Computed values

DFT-HSE06 predicts that rhombohedral lithium tantalum fluoride (LiTaF6) [R-3, No. 148] has a theoretical least direct gap of 8.71 eV. DFT-HSE06 gives orthorhombic Fr4SnPo2Se [Cmc21, No. 36] a theoretical least direct gap of 2.29 eV. DFT-HSE06 gives tetragonal lead fluoride (PbF2) [P4/nmm, No. 129] a theoretical least direct gap of 5.33 eV. When PbF2 (Fm-3m) is measured, the band gap is 5.84 eV (298 K, reflectance). DFT-HSE06 gives orthorhombic AgBiSCl2 [Cmcm, No. 63] a theoretical least direct gap of 2.01 eV.